First-principles data

compound, symmetry, case, experiment, theory, remark, result
VNb3Se10, "Pm, #6", -, -, BEEF-vdW, -, V/N 28.4 A^3/atom
C3H5AuClN, "P21/m, #11", -, -, r2SCAN+D3(BJ), -, theoretical band gap 3.75 eV
GaZnCoIr, "F-43m, #216", -, -, PET-OMat-S (machine-learned potential), -, isotropic aggregate VP 4.837 km s⁻¹; vt (polycrystal) 2.474 km s⁻¹; Debye temperature from elastic constants 349.6 K
SeS (selenium monosulfide), "P1, #1", +1% biaxial strain parallel to (001), -, GLLB-SC, doubtful, hole conductivity effective mass (directional harmonic mean) 0.920 m0
InScLa2O6, "P21/c, #14", under 3 GPa pressure, -, DFT-HSE06, -, maximum first-shell bond length around lanthanum 2.939 Å; volume change -1.753 %
Pt2ZrSc3, "P4/mmm, #123", -, -, DFT-PBEsol, -, theoretical band gap 0.00 eV
Cu2BeSiTe4, "I-42m, #121", -, -, MACE-MPA-0 (machine-learned potential), without LO-TO splitting, highest Γ-point phonon frequency 442 cm^-1
Al3In2As4Sb, "Imm2, #44", -, -, LAK, -, V/N 27.3 A^3/atom
Co2InGe, Fm-3m, -, -, DFT-HSE06, -, theoretical band gap 0.00 eV
SnHgGePAs, "Pm, #6", -, -, DFT-PBEsol, without LO-TO splitting, highest Γ-point phonon frequency 328 cm^-1
C14H18Br2At2N2, "P-1, #2", under 3 GPa pressure, -, DFT-r2SCAN, -, maximum first-shell bond length around carbon 1.482 Å; volume change -20.53 %
CuPtZr3Hf3, "R3, #146", -, -, DFT (LDA), -, theoretical band gap 0.00 eV
Ag3CuSi2Se6, "P1, #1", under 2 GPa pressure, -, DFT-r2SCAN, -, theoretical lowest direct bandgap 0.473 eV
cubic hafnium(IV) nitride, -, -3% biaxial strain parallel to (110), unstrained Hf3N4 (I-43d): volume = 10.75 Å³/atom (diffraction), DFT-HSE06, -, V/N 10.4 A^3/atom
C4H6Cl10Ge4, "P-1, #2", "+1% strain along [010], no Poisson relaxation", -, MACE-MPA-0+D3(BJ) (machine-learned potential), -, E_strained − E_unstrained 0.081 meV/atom; uniaxial tensile stress (negative in compression) 0.131 GPa
Pb6S2SeTe3, "C2/m, #12", +1.5% biaxial strain parallel to (001), -, WC, -, E_strained − E_unstrained 2.797 meV/atom; mean biaxial stress (tension positive) 1.010 GPa
NbCrBa2O6, "Fm-3m, #225", -, -, DFT-PBEsol, not the ground state, Debye temperature from elastic constants 564.7 K
Ca3V2O8 (calcium orthovanadate), "C2/m, #12", -, "Ca3V2O8 (II, trigonal, R3c): density = 3.177 g/cm³ (X-ray)", DFT-r2SCAN, -, a 9.800 Å; b-axis length 5.506 Å; c-axis lattice parameter 6.880 Å; density 3.442 g cm⁻³; mean nearest-neighbour distance 1.845 Å; β (conventional cell) 114.5 degrees
RhV4Nb, "F-43m, #216", -, -, DFT-r2SCAN, -, V/N 14.2 A^3/atom
ZnNi2Sc2, "Immm, #71", -, -, DFT (LDA), -, density of states within about 0.2 eV of the Fermi energy 0.657 states/eV per atom
Lu2YAs3, "I4/mmm, #139", -, -, DFT-r2SCAN, -, density 7.794 g cm⁻³; mean nearest-neighbour distance 2.845 Å; a 4.055 Å; c-axis lattice parameter 17.20 Å; average Lu-site bond length (6 nearest neighbors) 2.863 Å
Cu3Pd5, "P63/mcm, #193", -, -, rev-vdW-DF2, doubtful: it includes the strain energy of another functional's geometry, enthalpy of formation 0.06 eV per atom
LiGaSe2 (lithium gallium selenide), "P4/nmm, #129", "ordering with Pccm symmetry, 0% of pairs unlike", LiGaSe2 (Pna21): band gap = 3.57 eV, HSE06+D3(BJ), -, theoretical band gap 0.00 eV
CrV2WN4, P-6m2, -3% uniaxial strain along [0001], -, optB88-vdW, -, density of states within about 0.2 eV of the Fermi energy 0.535 states/eV per atom